When yttrium niobate (I-4m2) (+2.4% biaxial strain in the (100) plane) is calculated with LAK, the calculated bandgap is 2.40 eV. When unstrained YNbO4 (monoclinic fergusonite, C2/c) is measured, the band gap is 4.55 eV (powder, UV-vis diffuse reflectance).
When GeBi4Te7 (P-3m1) is calculated with DFT (LDA), the calculated bandgap is 0.26 eV. As measured, it has a band gap of 0.21 eV (electrical resistivity).
We ran HSEsol on MoZr₂Se₆ (C2/m) (remark: not the ground state) and found that its calculated bandgap is 0.00 eV.
When SnWSe₅ (Pmn2₁) (at 2.5 GPa) is calculated with DFT-PBE, the calculated bandgap is 0.00 eV.
When ZrNb (Cmmm) is calculated with DFT (LDA), the calculated bandgap is 0.00 eV.
We ran HSE06@PBE on a nanosheet of Bi₂Se₂Te (-0.8% biaxial strain in its plane) and found that its calculated bandgap is 1.77 eV.
When InGaO3 (Cm) (+3% biaxial strain in the (100) plane) is calculated with PBEsol+D3(BJ), the calculated bandgap is 0.77 eV. Experimentally, unstrained InGaO3 (β-Ga2O3 type, C2/m) has a band gap of 3.3 eV (approximate).
We ran DFT-PBEsol on In2GaAlO6 (P-6m2) (+3.6% biaxial strain in the (0001) plane, other dimensions held) and found that its calculated bandgap is 1.26 eV.
We ran DFT-PBE on PbHg2ZnTe4 (Pmm2) (+1% biaxial strain in the (001) plane) and found that its calculated bandgap is 0.16 eV.
When ScIn₂GaO₆ (R3) (+1.5% biaxial strain in the (0001) plane) is calculated with DFT-PBEsol, the calculated bandgap is 2.16 eV.
When wurtzite Si₀.₅Ge₀.₅ (P6₃mc) is calculated with DFT-HSE06, the calculated bandgap is 1.02 eV. As measured, Si0.5Ge0.5 (alloy, amorphous) has an optical gap of 1.45 eV (film, hydrogenated a-Si,Ge:H, about 50 at.% Ge, glow discharge, Tauc plot).
We ran HSE06@PBE on GeBi3SbTe7 (P3m1) (remark: doubtful: the step to a band edge, which was taken from another method's bands, may not hold here) and found that its calculated bandgap is 0.58 eV.
When Cd₅ZnSSe₅ (Cm) (+2.4% uniaxial strain along [010], other dimensions held) is calculated with HSE06@PBE, the calculated bandgap is 1.40 eV.
When ScPb2SbO6 (P4/mmm) (-3% uniaxial strain along [110]) is calculated with optB88-vdW, the calculated bandgap is 2.09 eV.
When YGaN₂ (P3m1) is calculated with DFT-HSE06, the calculated bandgap is 1.91 eV.
When CaHf₂O₅ (Cmcm) (-0.75% biaxial strain in the (001) plane) is calculated with DFT (LDA), the calculated bandgap is 4.82 eV.